DFT results

With HSE06, we obtain for Hf4Ta2O13 (P1) a calculated band gap of 5.08 eV. With r2SCAN, we obtain for Ba2CaWH6 (Fm-3m) a formation energy of -0.29 eV per atom. Calculations on ferric oxychloride (Pmmn) with PBE yield a largest atomic moment of 3.42 μB, a magnetisation of 0.00 T and a lead of parallel spins over the best other order of -319 meV per magnetic atom. With r2SCAN+U, we obtain for Cs2CrF4 (P4/mmm) a density of 3.76 g/cm³. With r2SCAN+U, we obtain for MgVSi2O6 (R3) a net magnetic moment of 0.00 μB per atom. With r2SCAN, we obtain for Ga2HfO5 (Cmcm) a net magnetic moment of 0.00 μB per atom. Calculations on NaNiFeF7 (Imma) with r2SCAN+U yield a net magnetic moment of 0.60 μB per atom. Calculations on CaUN2 (I41/amd) with PBE yield a largest atomic moment of 1.31 μB, a magnetisation of 0.37 T, a size of the spin polarisation at Fermi level of 79 % and a lead of parallel spins over the best other order of 48 meV per magnetic atom. With r2SCAN, we obtain for Li3Y2AsP2 (R3m) a density of 3.82 g/cm³, an energy above competing phases of 16 meV/atom and a cohesive energy of 4.16 eV/atom. Calculations on sodium antimony disulfide (Cc) with rev-vdW-DF2 yield a volume of 24.3 Å³ per atom. In experiments on NaSbS2 (P-1), the volume is 23.95 Å³/atom (diffraction). With r2SCAN+rVV10, we obtain for K3LaTe6 (R-3c) a volume of 39.1 Å³ per atom. Calculations on LuWO4 (P-1) with HSE06 yield a calculated least direct gap of 1.98 eV. Calculations on NaCaV2O6 (C2/m) with r2SCAN yield a volume of 13.4 Å³ per atom. Calculations on K2SnP2 (Ibam) with PBE yield a density of 2.66 g/cm³, an energy above competing phases of 30 meV/atom and a cohesive energy of 2.75 eV/atom. Calculations on KIO4 (I41/a) with HSE06 yield a calculated band gap of 4.21 eV. With r2SCAN+rVV10, we obtain for SrGe2Br4 (P-3m1) a volume of 33.0 Å³ per atom. With rev-vdW-DF2, we obtain for lead monoxide (I4/mmm) a calculated band gap of 1.71 eV. In the lab, PbO (α, P4/nmm) shows a band gap of 1.96 eV (direct). With r2SCAN, we obtain for U5C3S2 (R-3m) (remark: the magnetic order is undecided) a largest atomic moment of 1.86 μB, a magnetisation of 0.00 T and a size of the spin polarisation at Fermi level of 0.0 %. Calculations on CrWF6 (R3) with r2SCAN+U yield a density of 5.38 g/cm³ and an energy above competing phases of 103 meV/atom. Calculations on Rb2Tl2Al3F13 (P2/m) with r2SCAN+rVV10 yield a formation energy of -3.37 eV per atom. Calculations on thulium(III) telluride (R-3m) (spin polarization neglected) with r2SCAN+rVV10 yield a density of 7.22 g/cm³. With r2SCAN, we obtain for tantalum(V) oxide (P6/mmm) a volume of 20.7 Å³ per atom. In the lab, Ta2O5 (Pmmm) shows a volume of 12.73 Å³/atom (diffraction). With r2SCAN, we obtain for Li3Mg2Ru10Si5 (I4/mmm) a volume of 12.4 Å³ per atom. Calculations on Ti2PBr2 (R-3m) with r2SCAN+D3 yield a largest atomic moment of 0.56 μB, a magnetisation of 0.00 T, a size of the spin polarisation at Fermi level of 0.0 % and a lead of parallel spins over the best other order of -11 meV per magnetic atom.